## Li2SnTe3 (Cm), Imm2 order
PBEsol results
volume: 31.7 Å³/atom

## Pd2AsTe (No. 187)
OFR2 results
volume: 19.3 Å³/atom

## magnesium lead molybdenum oxide (MgPbMo2O8) (No. 82)
MACE-MPA-0 (machine-learned potential) results
volume: 13.7 Å³/atom

## L10 MnPt
PBEsol results
remark: doubtful: the run may have ended in a false, metastable or unconverged electronic or spin state
volume: 13.9 Å³/atom
lab value: volume 13.79 Å³/atom (diffraction)

## MnFeIr2Co2Pb2 (P-4m2)
PET-OMat-S (machine-learned potential) results
volume: 15.7 Å³/atom

## silver indium telluride (AgInTe2) (No. 29)
r2SCAN results
volume: 34.4 Å³/atom
lab value: AgInTe2 (I-42d): volume 33.02 Å³/atom (diffraction)

## Sb2Ga2SSe5 (P-3m1), +1% uniaxial strain along [11-20]
rev-vdW-DF2 results
volume: 24.1 Å³/atom

## francium nickel hydride (Fr2NiH4) (No. 139), at a pressure of 1.5 GPa
HSE06 results
volume: 22.3 Å³/atom

## intermetallic CoIn3 (No. 136), +2.25% strain applied along the [110] axis
PET-OMat-S (machine-learned potential) results
volume: 21.3 Å³/atom
lab value: unstrained CoIn3 (P42/mnm): volume 20.70 Å³/atom (diffraction)

## Co4Fe4SiGe3 (No. 6)
PBEsol results
volume: 11.2 Å³/atom

## hematophanite-type Fe3Pb4O8Br, at a pressure of 3 GPa
PBEsol results
volume: 13.9 Å³/atom

## intermetallic BaPdSn3 (No. 107)
PBEsol results
volume: 26.4 Å³/atom